Calculated properties

HSE06+D3 run on SrI2 (R-3m, #166), I-site Br (Br_I) (site 2 of 2), 1 of 16 replaced finished: theoretical largest gap near E_F = 4.828 eV, theoretical gap between the highest occupied and lowest unoccupied levels = 4.828 eV
HSE06 run on Fe5Pt (R-3m, #166), (11-20)-oriented surface, 3.9 Å thick film (remark: not the ground state) finished: mean density of states in a window of roughly ±0.2 eV centred on E_F = 0.274 states/eV per atom, maximum atom-resolved spin moment = 3.442 μ_B
PBEsol run on BaSrCuGe, (11-20)-oriented film, thickness: approx. 9 Å, indexing: ordered cell, substitution: La for outermost Ba finished: work function Φ = 2.96 eV
MACE-MPA-0+D3(BJ) (machine-learned potential) run on LaBiO3 (P21/c, #14), neutral Bi vacancy (V_Bi), pure-element reservoirs, 40-atom supercell finished: formation energy E_f = 2.62 eV
HSE06 run on Fe2Ir3Zn (P4/mmm, #123), (101)-oriented surface, 7.8 Å thick film (remark: doubtful: it includes the strain energy of another functional's geometry) finished: γ_surf = 2.19 J/m²
r²SCAN+D3(BJ) run on Sc2Br2Cl (C2/m, #12), neutral interstitial Li atom (Li_i), pure-element reservoirs, 30-atom supercell finished: formation energy E_f = -0.40 eV
WC run on CoPt3Ni2 (Cmmm), (010) surface, 11.4 Å film finished: work function Φ = 5.23 eV
PET-MAD-S 1.6 (machine-learned potential) run on TiNb2C (Pmn21, #31) finished: volume per atom = 14.8 Å^3/atom
r²SCAN run on CdZn5S6 (R3, #146), neutral interstitial Li atom (Li_i), pure-element reservoirs, 24-atom supercell finished: formation energy E_f = 1.16 eV
PBEsol run on Hg3S2Te (Cc, #9) finished: K_0 = 53 GPa
HSE06 run on FeCoPt2 (Cm, #8), (010)-oriented surface, 6.7 Å thick film finished: magnetization M = 1.61 μ_B/atom
r²SCAN run on TiMoC2 (R3m, #160), C-site Si (Si_C) (site 2 of 2), dopant: Si, 7.14% finished: mean density of states in a window of roughly ±0.4 eV centred on E_F = 0.126 states/eV per atom
HSE06 run on fluorite-type PtAl2 (Fm-3m, #225), Pt-site As (As_Pt), 1 of 16 replaced finished: mean density of states in a window of roughly ±0.4 eV centred on E_F = 0.311 states/eV per atom
SG4 run on Hf4SiN2 (Cmcm, #63), neutral interstitial Hf (Hf_i), pure-element reservoirs, 42-atom supercell (remark: doubtful: it includes the strain energy of another functional's geometry) finished: formation energy E_f = 7.03 eV
HSE06 run on BaPtAuBiSb (P21/m, #11), (100)-oriented surface, 9.8 Å thick film finished: work function Φ = 3.76 eV
PBEsol run on ordered Pt2AgSe2.5S0.5 (Cm, #8) finished: ΔH_f = -0.30 eV/atom
r²SCAN run on Zr3SiGe2 (C2/c, #15) finished: volume per atom = 18.4 Å^3/atom
r²SCAN+D4 run on Mg2Al2Se3Te2 (P-3m1, #164) finished: volume per atom = 26.0 Å^3/atom
HSE06 run on Ti4Al3 (Cmmm, #65), Al-site Zn (Zn_Al), 1 of 12 replaced finished: mean density of states in a window of roughly ±0.4 eV centred on E_F = 0.463 states/eV per atom
PBEsol run on ZrNi3Ge2 (P63/mmc), neutral Zr vacancy, 36-atom cell, from the pure elements finished: formation energy E_f = 3.55 eV
PBEsol run on Cr3C2 (R-3c, #167) finished: volume per atom = 9.2 Å^3/atom; vs measured: Cr3C2 (Pnma): volume = 9.02 Å³/atom (diffraction)
HSE06 run on Ti4InSiC2 (P-6m2, #187), (11-20)-oriented surface, 4.6 Å thick film finished: work function Φ = 3.63 eV
PBEsol run on CoIn5 (I4/mcm, #140) finished: volume per atom = 21.3 Å^3/atom
DSH run on Rb2TeCl4I2 (I4/m) finished: theoretical bandgap energy = 3.39 eV
Stillinger-Weber (force field) run on ordered CdTe0.25Se0.5S0.25 (Cm, #8) finished: K_0 = 52 GPa
PBEsol run on KIn2F7 (Cmmm, #65) (remark: doubtful) finished: directionally averaged hole effective mass (harmonic mean) = 3.284 mₑ
r²SCAN run on Ba2RhNi2 (R-3m, #166) finished: lowest Γ-point phonon frequency excluding acoustic modes (imaginary reported as negative) = 26.76 1/cm
MACE-MPA-0 (machine-learned potential) run on Co3PtNi2Cu2Al8 (I4mm) finished: isotropic aggregate V_S = 3.153 km/s, θ_D from the mean sound velocity = 453.8 K
HSE06 run on NiCu2 (P-3m1, #164), (0001)-oriented surface, 12.2 Å thick film (remark: doubtful) finished: work function Φ = 4.71 eV
SCAN run on Cs2MgSi (Cmcm, #63) (remark: doubtful: it includes the strain energy of another functional's geometry) finished: ΔH_f = 0.00 eV/atom
PBEsol run on Ca4AuGa3 (Pmm2), neutral Ca vacancy (next to 4 Au and 3 Ga), 32-atom cell finished: mean density of states in a window of roughly ±0.4 eV centred on E_F = 0.578 states/eV per atom
BEEF-vdW run on BaLaPd2Ga2 (P-3m1, #164), (11-20)-oriented surface, 6.8 Å thick film (remark: doubtful: it includes the strain energy of another functional's geometry) finished: γ_surf = 0.80 J/m²